According to DFT-r2SCAN, PbSiO$_4$ [Cmmm, No. 65] (on the lattice of HfSiO4) has a calculated E$_g$ of 1.4 eV.

According to MACE-MPA-0 (machine-learned potential), MoNbTi$_2$C$_4$ [R3m, No. 160] has an average volume per atom of 11 Å^3/atom.

According to SevenNet-0 (machine-learned potential), LaBiSc2O6 [P-3m1] has a formation energy per atom of -2.9 eV/atom.

At the DFT (LDA) level, Mn6ZnGaN2 [Fm-3m] (remark: doubtful) shows a magnetization M of 0.6 μB/atom.

According to DFT-PBEsol, HgCdTe$_2$ [P$\bar{4}$m2, No. 115] has an elastic tensor component C$_{44}$ of 19.95 GPa, a Poisson's ratio (Voigt–Reuss–Hill average) of 0.349, a longitudinal sound velocity v$_l$ (polycrystalline) of 2.966 km s⁻¹, a transverse acoustic velocity v$_T$ in polycrystalline form of 1.427 km s⁻¹ and a θ$_D$ from elastic constants of 146.8 K.

At the DFT (LDA) level, Ge$_3$SiO$_8$ [Immm, No. 71] shows a calculated E$_g$ of 2.6 eV.

At the MACE-MPA-0+D3(BJ) (machine-learned potential) level, Lu2TaNbO8 [P2] (-1.5% uniaxial strain along [100]) shows a ΔE vs. the undeformed cell of 2.323 meV/atom and an applied uniaxial stress (σ > 0 for tension) of -4.159 GPa.

At the GW (G0W0 from PBE) level, rhombohedral cesium germanium bromide [R3m, No. 160] shows a calculated E$_g$ of 2.7 eV.

At the DFT-PBEsol level, 2-manganese tetraphosphide shows a formation energy per atom of -0.5 eV/atom.

At the DFT (LDA) level, lithium tantalate (LiTaO$_3$) [Cmcm, No. 63] shows a structural energy difference relative to the R3c form of 252.7 meV/atom.

According to DFT-PBEsol, InZr$_2$C MAX phase (+3% biaxial strain in the (0001) plane) has an average volume per atom of 19 Å^3/atom.

According to DFT (LDA), Al$_2$RhTi [I4/mmm, No. 139] (on the lattice of TiCoAl2) has a magnetization M of 0.3 μB/atom.

In the lab, GaMnCo2 (Fm-3m) shows a saturation moment per atom of 1.01 μB (cubic Heusler). According to RPBE, L21 GaMnCo$_2$ has a magnetization M of 1.0 μB/atom.

At the DFT-PBEsol level, MgHg2Zn2O5 [C2/m] shows a density of states within about 0.2 eV of the Fermi energy of 0.113 states/eV per atom.

In the lab, Fe2Mo (P63/mmc) shows a = 4.73, c = 7.76 Å (powder). At the DFT-PBEsol level, Fe2Mo [P63/mmc] (remark: doubtful) shows a lattice parameter a of 4.612 Å, a c-axis length of 7.634 Å, a mass density of 9.807 g/cm3, an average nearest-neighbor distance of 2.413 Å, a shortest center-to-vertex distance in the Fe coordination polyhedron of 2.251 Å and a maximum distance from Fe to its first-shell neighbors of 2.361 Å.

According to DFT-PBEsol, Ga$_2$InN$_3$ [I$\bar{4}$m2, No. 119] has a lowest optical-branch frequency at the BZ center (negative for an imaginary mode) of 121.4 cm^-1.

According to DFT (LDA), InLaN$_2$ [P4/mmm, No. 123] has a density of states within about 0.2 eV of the Fermi energy of 0.360 states/eV per atom and a mean carrier speed at the Fermi energy of 3.046 10⁵ m/s.

According to GLLB-SC, HZO (HfZrO$_4$) [P$\bar{4}$m2, No. 115] has a calculated E$_g$ of 7.4 eV.

At the GLLB-SC level, TaSbO5 [I4mm] (at 20 GPa) shows a calculated minimum direct band gap of 3.685 eV.

At the DFT-PBE level, VTa$_3$O$_{10}$ [Pm, No. 6] shows a calculated E$_g$ of 0.9 eV.

According to DFT-PBEsol, PdCoFe [Imm2, No. 44] has a magnetization M of 1.6 μB/atom.

At the revPBE+D3(BJ) level, Ga$_4$P$_3$As [Cm, No. 8] (+3% uniaxial strain along [010], other dimensions held) shows a conduction-band effective mass of 0.08 m₀.

At the DFT-PBE level, MoSSe [P3m1, No. 156] (remark: doubtful: it includes the strain energy of another functional's geometry) shows a formation energy per atom of -0.7 eV/atom.

At the DFT (LDA) level, Ga$_3$In$_2$As$_5$ [I$\bar{4}$m2, No. 119] shows an average volume per atom of 24 Å^3/atom.